Calculated properties

W2ZrS5Te (Cm, monoclinic) was studied in rev-vdW-DF2, where its V/N equals 21 Å³ per atom.
FeCoNi6B4 (Amm2) was studied in r²SCAN, where its V/N equals 9 Å³ per atom.
Within MACE-MPA-0 (machine-learned potential), CrFeCo4Al2 (R-3m, rhombohedral) is found to have a V/N of 12 Å³ per atom.
Rh (R-3m, rhombohedral) (pressure: 1.5 GPa) was studied in MEAM (force field), where its V/N equals 14 Å³ per atom. In experiments on Rh (Fm-3m) at ambient pressure, the volume is 13.75 Å³/atom (diffraction).
CsFeO6I (P312) (at 5 GPa) was studied in PBEsol+U (remark: doubtful), where its V/N equals 16 Å³ per atom.
Within PET-OMat-S (machine-learned potential), Li4Sr4As3P (Pm, monoclinic) (pressure: 3 GPa) is found to have a V/N of 22 Å³ per atom.
Within GGA-PBEsol, Ba4Al6O12S (I-43m, cubic) is found to have a V/N of 19 Å³ per atom.
Sn2Ge5Te7 (R-3m, rhombohedral) (-1% [0001] uniaxial strain) was studied in PET-OMAD-S (machine-learned potential), where its V/N equals 27 Å³ per atom.
Cs2AgAuS2 (P-6m2) was studied in HSE12, where its V/N equals 29 Å³ per atom.
Y3Ni2AgAl3 (P-62m, hexagonal) was studied in SevenNet-0 (machine-learned potential), where its V/N equals 19 Å³ per atom.
Within HSE, Ba2UNiO6 (Fm-3m, cubic) is found to have a V/N of 14 Å³ per atom.
Within SevenNet-l3i5 (machine-learned potential), HfN (P-62m) (+3% biaxial strain in the (0001) plane) is found to have a V/N of 13 Å³ per atom. Experiment gives unstrained HfN (Fm-3m) a volume of 11.53 Å³/atom (diffraction).